1. monoclinic BeZnCd4Se6 (space group Cm, monoclinic): PBEsol hole mass (harmonic mean over directions) 0.248 m_e, shear modulus (Hill average) 20.52 GPa, Young's modulus (Hill average) 55.01 GPa, Poisson's ratio (Hill average) 0.341, longitudinal speed of sound in a polycrystal 3.907 km/s
2. Cs2AlCl5 (space group I4mm): PET-OMAD-S (machine-learned potential) elastic constant C44 7.08 GPa, Poisson's ratio (Hill average) 0.297, longitudinal speed of sound in a polycrystal 2.476 km/s, transverse speed of sound in a polycrystal 1.331 km/s, elastic Debye temperature 137.8 K
3. monoclinic Ba2TcH7 (space group Cm, monoclinic): PBEsol lattice constant a 7.922 Å, lattice constant b 8.576 Å, lattice constant c 5.659 Å, density 4.587 g/cm³, mean distance to the nearest neighbour 1.883 Å, β of the conventional cell 134.4 °
4. orthorhombic AlPd2Ga (space group Cmcm, orthorhombic), constrained to the MgPd2Ga lattice: PBEsol phonon-limited resistivity at 300 K 21 μΩ cm
5. tetragonal Ba2MnZn2As2O2 (space group I4/mmm, tetragonal), (001)-plane biaxial strain: -1%: HSE06 calculated band gap 0.0 eV
6. rhombohedral Sn4MgS5 (space group R-3m, rhombohedral): PBEsol bulk modulus 63 GPa
7. hexagonal aluminium diboride (space group P6/mmm, hexagonal), +0.5% uniaxial strain parallel to [0001]: HSE06 (remark: without LO-TO splitting) top optical phonon 1015 cm-1; vs measured: unstrained AlB2 (hexagonal AlB2-type, P6/mmm): highest zone-centre phonon = 980 cm⁻¹ (Raman scattering)
8. monoclinic sulfur(IV) oxide (space group P2_1, monoclinic), 1.5 GPa: r²SCAN+D3(BJ) calculated smallest direct gap 3.051 eV
9. tetragonal MnBeZn2O4 (space group I-42m, tetragonal): r2SCAN energy of formation -2.0 eV/atom
10. rhombohedral Na2YAgBr6 (space group R3, rhombohedral): HSE06 energy of formation -1.7 eV/atom
11. trigonal TiRuV2N4 (space group P3m1, trigonal): HSE06 energy of formation -0.8 eV/atom
12. tetragonal W3Cu2 (space group I4/mmm, tetragonal): HSE12s+SOC density of states within about 0.2 eV of the Fermi level 0.514 states/eV per atom
13. CuHg2GaTeSe2S (space group P1): vdW-DF-cx (remark: doubtful: it includes the strain energy of another functional's geometry) energy of formation -0.3 eV/atom
14. Zr3Se5Te (space group P3m1): r²SCAN+D3(BJ) density of states within about 0.2 eV of the Fermi level 0.148 states/eV per atom
15. triclinic Si3GeTe4I4 (space group P1, triclinic), (010)-plane biaxial strain: -2.25%: r²SCAN+D3(BJ) longest distance from I to its first shell of neighbours 2.524 Å, strain normal to the (010) plane 0.866 %
16. tetragonal Cd2SiGeP4 (space group I-4, tetragonal): r2SCAN volume 22 Å³/atom
17. triclinic HgGaBr4 (space group P-1, triclinic), 1.5 GPa: HSE06+D3(BJ) calculated smallest direct gap 3.482 eV
18. triclinic H2AlBr5 (space group P1, triclinic): r²SCAN+D3(BJ) volume 27 Å³/atom
19. hexagonal beryllium monoxide (space group P6_3/m, hexagonal), 6 GPa: PET-OMat-S+D3(BJ) (machine-learned potential) mean lattice thermal conductivity at 300 K 105.6 W/(m K), lattice thermal conductivity across the c axis at 300 K 68.23 W/(m K), lattice thermal conductivity along the c axis at 300 K 180.5 W/(m K), mean lattice thermal conductivity at 300 K with a single isotope of each element 106.1 W/(m K); vs measured: BeO (P63mc) at ambient pressure: thermal conductivity = 250 W/(m K) (substrate), thermal conductivity = 209 W/(m K) (311 K); BeO (bromellite, P63mc) at ambient pressure: thermal conductivity = 370 W/(m K) (in the basal plane)
20. rhombohedral Ta2CoAl3 (space group R-3m, rhombohedral), 5 GPa: r2SCAN phonon-limited resistivity at 300 K 36 μΩ cm
21. orthorhombic Pt5Pb (space group Cmmm, orthorhombic): PET-OMAD-S (machine-learned potential) energy of formation 0.0 eV/atom
22. tetragonal AgCd2GaSe4 (space group I-4, tetragonal): PET-OMat-S (machine-learned potential) elastic constant C44 22.90 GPa, Poisson's ratio (Hill average) 0.342, longitudinal speed of sound in a polycrystal 3.584 km/s, transverse speed of sound in a polycrystal 1.756 km/s, elastic Debye temperature 193.9 K
23. rhombohedral BaPbTe2 (space group R-3m, rhombohedral): PBEsol mean electron mass 0.20 m_e
24. rhombohedral Hf2Nb3Pt (space group R-3m, rhombohedral): PBEsol volume 19 Å³/atom
25. smithsonite (ZnCO3) (space group R-3c): r2SCAN lowest optical phonon at the zone centre (negative if imaginary) 153.7 cm⁻¹, mean lattice thermal conductivity at 300 K 5.430 W/(m K), lattice thermal conductivity across the c axis at 300 K 5.307 W/(m K), lattice thermal conductivity along the c axis at 300 K 5.676 W/(m K), mean lattice thermal conductivity at 300 K with a single isotope of each element 5.516 W/(m K); vs measured: thermal conductivity = 3.43 W/(m K) (polycrystal, 97% dense, 308 K, steady state), thermal conductivity = 3.31 W/(m K) (polycrystal, 99% dense, 308 K, measured on a machined disk)
26. trigonal Ba3Hf2PbO9 (space group P-3m1, trigonal): PBEsol (remark: without LO-TO splitting) top optical phonon 783 cm-1
27. orthorhombic LiSb3O4I2 (space group Amm2, orthorhombic): SevenNet-l3i5+D3(BJ) (machine-learned potential) shear modulus (Hill average) 24.02 GPa, Young's modulus (Hill average) 62.33 GPa, Poisson's ratio (Hill average) 0.297, longitudinal speed of sound in a polycrystal 3.704 km/s, transverse speed of sound in a polycrystal 1.989 km/s, elastic Debye temperature 248.4 K
28. monoclinic Sr5AsP7 (space group Cm, monoclinic): WC (remark: doubtful: it includes the strain energy of another functional's geometry) energy of formation -0.9 eV/atom
29. monoclinic Cu2Te2S (space group C2/m, monoclinic): r2SCAN density of states within about 0.2 eV of the Fermi level 0.419 states/eV per atom
30. cubic SrAlO3 (space group Pm-3m, cubic), [110]–[001] shear strain: +3%: r2SCAN (remark: without LO-TO splitting) top optical phonon 635 cm-1
31. tetragonal TaNb2Ga (space group P4/mmm, tetragonal): r2SCAN volume 17 Å³/atom
32. cubic aluminium nitride (space group Fm-3m, cubic), -0.8% uniaxial strain parallel to [111]: PBEsol on HSE06 bands with spin–orbit coupling electron mobility at 300 K (mean over directions) 731.7 cm²/(V s), electron mobility at 300 K (along the stress) 591.9 cm²/(V s), electron mobility at 300 K (across the stress, on average) 801.7 cm²/(V s), hole mobility at 300 K (mean over directions) 136.4 cm²/(V s), hole mobility at 300 K (along the stress) 311.9 cm²/(V s), hole mobility at 300 K (across the stress, on average) 48.74 cm²/(V s); vs measured: unstrained AlN (P63mc): electron mobility = 426 cm²/(V s); unstrained AlN (wurtzite, P63mc): hole mobility = 14 cm²/(V s) (highest value)